Calculated properties

r2SCAN run on FePt3 (Pmmn) finished: net moment = 1.1 μB per atom [measured: FePt3 (disordered fcc, Fm-3m): saturation moment per atom = 1 μB (disordered by cold working, low temperature)]
r2SCAN+rVV10 run on CuNpCl6 (C2/m) finished: net moment = 0.2 μB per atom
r2SCAN run on ordered Ni3Ge0.8Si0.2 (P4/mmm) finished: net moment = 0.0 μB per atom
r2SCAN run on MnCu12Ga3 (P4/mmm) finished: net moment = 0.0 μB per atom
r2SCAN+rVV10 run on SrCaNi3 (P3m1) finished: net moment = 0.1 μB per atom
r2SCAN+U+rVV10 run on Tl2MoOF5 (I4mm) finished: net moment = 0.1 μB per atom
r2SCAN+U+rVV10 run on TlNiSbCl6 (P312) finished: net moment = 0.0 μB per atom
r2SCAN+U run on KVOF3 (C2/m) finished: net moment = 0.0 μB per atom
r2SCAN run on K3GdSb2O6 (P-3m1) finished: net moment = 0.6 μB per atom
r2SCAN run on Sc5Pt3 (P4/ncc) finished: net moment = 0.0 μB per atom
r2SCAN run on Ta3Mo2Cr (Cmmm) finished: net moment = 0.0 μB per atom
r2SCAN+U run on BaAcFeO4 (I4mm) finished: net moment = 0.0 μB per atom
r2SCAN run on L21 Co2MnSn finished: net moment = 1.3 μB per atom [measured: saturation moment per atom = 1.225 μB (polycrystal, 4.2 K, magnetisation at 70 kOe)]
r2SCAN run on Y3Fe2Ir4 (P-1) finished: net moment = 0.0 μB per atom
r2SCAN+U run on MnP2O8 (C2/c) finished: net moment = 0.0 μB per atom
r2SCAN run on Ba2CrTaS6 (Fm-3m) finished: net moment = 0.0 μB per atom